Simulation summary

CuRhRuO₄ (space group Imma) | r2SCAN | maximum local moment m_max 0.96 μB | magnetization 0.30 T | magnitude of the spin polarization at the Fermi level 100 %
ScTiS3 (space group R-3) | r2SCAN (remark: the magnetic order is undecided) | maximum local moment m_max 0.56 μB | magnetization 0.00 T
TiV₂O₆ (space group C2/m) | r2SCAN+U (remark: the magnetic order is undecided) | maximum local moment m_max 0.86 μB | magnetization 0.22 T | energy of the lowest non-ferromagnetic order relative to the ferromagnetic state 1 meV per magnetic atom
MgMnVF₆ (space group P4₂nm) | r2SCAN+U | maximum local moment m_max 4.25 μB | magnetization 0.21 T | energy of the lowest non-ferromagnetic order relative to the ferromagnetic state -10 meV per magnetic atom
Be₄Ti₂O₇ (space group Cmc2₁) | r2SCAN | maximum local moment m_max 1.16 μB | magnetization 0.21 T | energy of the lowest non-ferromagnetic order relative to the ferromagnetic state 1 meV per magnetic atom
GdAgTi₂O₆ (space group Pmn2₁) | r2SCAN (remark: the magnetic order is undecided) | maximum local moment m_max 6.87 μB | magnetization 0.72 T | energy of the lowest non-ferromagnetic order relative to the ferromagnetic state 0.0 meV per magnetic atom
RuSi3B4C3 (space group P3m1) | r2SCAN (remark: the magnetic order is undecided) | maximum local moment m_max 0.25 μB | magnetization 0.04 T | magnitude of the spin polarization at the Fermi level 14 % | energy of the lowest non-ferromagnetic order relative to the ferromagnetic state -1 meV per magnetic atom
V3Co2PN (space group Fd-3m) | r2SCAN | maximum local moment m_max 1.21 μB | magnetization 0.63 T | magnitude of the spin polarization at the Fermi level 82 % | energy of the lowest non-ferromagnetic order relative to the ferromagnetic state 48 meV per magnetic atom
Rb2Tl2HgMn5Te8 (space group Pba2) | r2SCAN+rVV10 | maximum local moment m_max 4.30 μB | magnetization 0.00 T | energy of the lowest non-ferromagnetic order relative to the ferromagnetic state -216 meV per magnetic atom
monoclinic cobalt(II) metavanadate | r2SCAN+U | maximum local moment m_max 2.57 μB | magnetization 0.00 T | energy of the lowest non-ferromagnetic order relative to the ferromagnetic state -1 meV per magnetic atom; vs expt.: ordered moment 4.77 μB (for Co, 4 K, neutron powder diffraction), saturation moment per atom 0.5 μB (powder, in a saturating field, 2 K, SQUID-VSM)
V₄P₃S (space group Pmm2) | r2SCAN | maximum local moment m_max 1.35 μB | magnetization 0.00 T | magnitude of the spin polarization at the Fermi level 0.00 %
Mg₃Zn₃Mn₂Mo₇ON₁₄ (space group P3m1) | r2SCAN | maximum local moment m_max 3.92 μB | magnetization 0.00 T | energy of the lowest non-ferromagnetic order relative to the ferromagnetic state -171 meV per magnetic atom
RuSb₂O₆ (space group P4₂/mnm) | r2SCAN (remark: the magnetic order is undecided) | maximum local moment m_max 0.14 μB | magnetization 0.02 T | magnitude of the spin polarization at the Fermi level 86 %
GaCrF6 (space group Imma) | r2SCAN+U | maximum local moment m_max 2.41 μB | magnetization 0.00 T | energy of the lowest non-ferromagnetic order relative to the ferromagnetic state -1 meV per magnetic atom
Ba₄SrFeSb₂O₁₂ (space group Fmm2) | r2SCAN+U (remark: the magnetic order is undecided) | maximum local moment m_max 3.15 μB | magnetization 0.00 T | energy of the lowest non-ferromagnetic order relative to the ferromagnetic state -1 meV per magnetic atom
Cs₄KBaNi₆O₁₂ (space group P-1) | r2SCAN+U | maximum local moment m_max 1.58 μB | magnetization 0.00 T | energy of the lowest non-ferromagnetic order relative to the ferromagnetic state -16.1 meV per magnetic atom
WMo₂O₆ (space group P-31m) | HSE06 | maximum local moment m_max 1.21 μB | magnetization 0.00 T
lithium vanadium disulfide (space group C2/m) | r2SCAN+rVV10 | maximum local moment m_max 1.66 μB | magnetization 0.00 T | energy of the lowest non-ferromagnetic order relative to the ferromagnetic state -8 meV per magnetic atom
CrSiP₂ON₅ (space group Cm) | r2SCAN | maximum local moment m_max 2.35 μB | magnetization 0.00 T | energy of the lowest non-ferromagnetic order relative to the ferromagnetic state -125 meV per magnetic atom
LTT Nd₂NiO₄ | r2SCAN+U (remark: 4f moments left out) | maximum local moment m_max 1.61 μB | magnetization 0.00 T | energy of the lowest non-ferromagnetic order relative to the ferromagnetic state -119 meV per magnetic atom; vs expt.: ordered moment 3.2 μB (for Nd, at 1.5 K, by neutron diffraction, on a polycrystal)
Fe5Ge2Te2 (space group P-3m1) | r2SCAN (remark: the magnetic order is undecided) | maximum local moment m_max 2.87 μB | magnetization 0.84 T | magnitude of the spin polarization at the Fermi level 14 % | energy of the lowest non-ferromagnetic order relative to the ferromagnetic state 0.9 meV per magnetic atom
Bi₂PtAuO₇ (space group Imma) | r2SCAN (remark: the magnetic order is undecided) | maximum local moment m_max 0.40 μB | magnetization 0.08 T | magnitude of the spin polarization at the Fermi level 95 % | energy of the lowest non-ferromagnetic order relative to the ferromagnetic state 4 meV per magnetic atom
zinc cobaltite (space group R3m) | r2SCAN (remark: the magnetic order is undecided) | maximum local moment m_max 2.60 μB | magnetization 0.35 T | energy of the lowest non-ferromagnetic order relative to the ferromagnetic state -1 meV per magnetic atom
ZrTiFe₄ (space group F-43m) | r2SCAN | maximum local moment m_max 2.51 μB | magnetization 0.95 T | magnitude of the spin polarization at the Fermi level 8 %